Simulation summary

crystal, symmetry, case, functional, calculated bandgap [eV], measured
SnSi7C8, Cm, +4.5% shear strain between [001] and [010], PBE, 1.3, -
ScGaN2, P3m1, on the lattice of InGaN2, r2SCAN, 2.4, -
RbPdIn, #216, at 1.5 GPa, PBE, 0.0, -
In4GaAlN6, P3m1, "+2% uniaxial strain along [11-20], other dimensions held", HSE06@PBE, 1.3, -
MnFe2CoNi8, #25, +1.2% strain applied along the [010] axis, PBE, 0.0, -
ordered ZnSe0.5Te0.5, #160, +3% strain applied along the [0001] axis, HSE06@PBE, 1.2, "unstrained ZnSe0.5Te0.5 (alloy, F-43m): band gap 2.3 eV"
ordered W0.25Mo0.75N, #12, +3% strain applied along the [010] axis, r2SCAN, 0.0, -
Al2GeSiO7, #8, under biaxial strain of -0.75% in the (001) plane, HSE06@PBE, 5.6, -
HfZrO3Te, -, "2D sheet, -1% uniaxial strain along the shortest lattice vector", HSE06@PBE, 1.5, -
FeCoNi2B2, #42, -, RPBE, 0.0, -
GeTi3O8, #47, -, HSE06, 3.0, -
arsenopyrite-type RuSbS, -, +1.5% strain applied along the [010] axis, HSE06@PBE, 1.6, -
cubic Ag2O, #224, "(001) plane strained biaxially by -1.5%, remaining dimensions unchanged", HSE06, 1.3, "unstrained Ag2O (Pn-3m): band gap 1.4 eV (direct, approximate)"
LaSnPb2, #123, -, r2SCAN, 0.0, -
TaNbV3Mn, R3m, -, WC, 0.0, -
ordered PbS0.5Se0.5, #123, -, HSE06@PBE, 0.6, "PbS0.5Se0.5 (alloy, Fm-3m): band gap 0.33 eV (300 K)"